Computed values

At the r2SCAN+D3(BJ) level, S-site As (4-fold site) in BiSbOS2 (#67) (1 out of 12) shows a unit cell dimension a of 5.491 Å, a unit cell dimension b of 5.495 Å, a unit-cell parameter c of 13.78 Å, an average distance from the dopant site to its 4 nearest neighbors of 2.794 Å and a relative change in mean atomic volume of 0.575 %.

According to HSE06, Cd-site Ca in zinc-blende CdS (1 out of 16) has a unit cell dimension a of 5.911 Å, an average distance from the dopant site to its 4 nearest neighbors of 2.691 Å and a relative change in mean atomic volume of 1.271 %.

According to r2SCAN, TaNb4VN6 (tantalum niobium vanadium nitride) (#146) has a unit cell dimension a of 5.089 Å and a unit-cell parameter c of 16.57 Å.

According to PBEsol, Li4NCl (C2/m) (under -1.5% of biaxial strain in the (10-10) plane (on the ordered crystal's own axes)) has a unit cell dimension a of 6.301 Å, a unit cell dimension b of 3.558 Å and a unit-cell parameter c of 6.779 Å.

At the r2SCAN level, Sb-site Bi in CdInSbTe (#160) (1 out of 7) shows a unit cell dimension a of 4.640 Å, a unit-cell parameter c of 22.84 Å, an average distance from the dopant site to its 4 nearest neighbors of 2.883 Å and a relative change in mean atomic volume of 0.668 %.

According to r2SCAN, P-site Ge in Li5PS (#123) (1 out of 8) has a unit cell dimension a of 4.059 Å, a unit-cell parameter c of 6.078 Å, an average distance from the dopant site to its 12 nearest neighbors of 2.724 Å and a relative change in mean atomic volume of 1.233 %.

At the r2SCAN level, Ta-site Pb (site 2 of 3) in ZrTaC2 (zirconium tantalum carbide) (#156) (1 out of 9) shows a unit cell dimension a of 3.260 Å, a unit-cell parameter c of 16.00 Å, an average distance from the dopant site to its 6 nearest neighbors of 2.396 Å and a relative change in mean atomic volume of 2.263 %.

At the PBEsol level, PtSeTe (P21/m) shows a unit cell dimension a of 5.014 Å, a unit cell dimension b of 3.915 Å, a unit-cell parameter c of 6.755 Å, a crystal density of 10.06 g/cm^3, a mean NN distance of 2.578 Å and a β angle of the conventional unit cell of 90.69 deg.

According to r2SCAN, Sr2OsO6 (strontium osmium oxide) (#147) has a unit cell dimension a of 5.496 Å and a unit-cell parameter c of 4.381 Å.

At the r2SCAN+D3(BJ) level, Te3As4 (R-3m) shows a unit cell dimension a of 3.979 Å and a unit-cell parameter c of 39.23 Å.

According to r2SCAN, Sc2ZnAl3 (R-3m) has a unit cell dimension a of 5.343 Å and a unit-cell parameter c of 12.79 Å.

According to PBEsol, the Mn-Fe compound Mn2Fe3 (#12) has a unit cell dimension a of 11.55 Å, a unit cell dimension b of 3.906 Å, a unit-cell parameter c of 2.395 Å, a crystal density of 8.601 g/cm^3, a mean NN distance of 2.386 Å and a β angle of the conventional unit cell of 97.34 deg.

At the r2SCAN level, Zr-site Hf in BaZrO3 (barium zirconium oxide) (#140) (1 out of 8) shows a unit cell dimension a of 5.941 Å, a unit-cell parameter c of 8.405 Å, an average distance from the dopant site to its 6 nearest neighbors of 2.091 Å and a relative change in mean atomic volume of -0.229 %.

According to r2SCAN, Ca4TiN4 (calcium titanium nitride) (#2) has a unit cell dimension a of 5.972 Å, a unit cell dimension b of 6.008 Å and a unit-cell parameter c of 8.957 Å. Experiment gives it a = 5.976, b = 6.013, c = 8.988 Å (crystal structure determination, on the paper's own axes).

At the PBEsol level, Gd-site Hf in Gd2Sn2O7 (gadolinium tin oxide) (#227) (1 out of 8) shows a unit cell dimension a of 10.45 Å, an average distance from the dopant site to its 8 nearest neighbors of 2.350 Å and a relative change in mean atomic volume of -0.209 %.

According to PBEsol, Sr-site Eu in Sr-Ag-Al-Sn compound Sr2Ag3AlSn4 (#21) (1 out of 6) has a unit cell dimension a of 6.324 Å, a unit cell dimension b of 6.343 Å, a unit-cell parameter c of 12.15 Å, an average distance from the dopant site to its 16 nearest neighbors of 3.595 Å and a relative change in mean atomic volume of -0.539 %.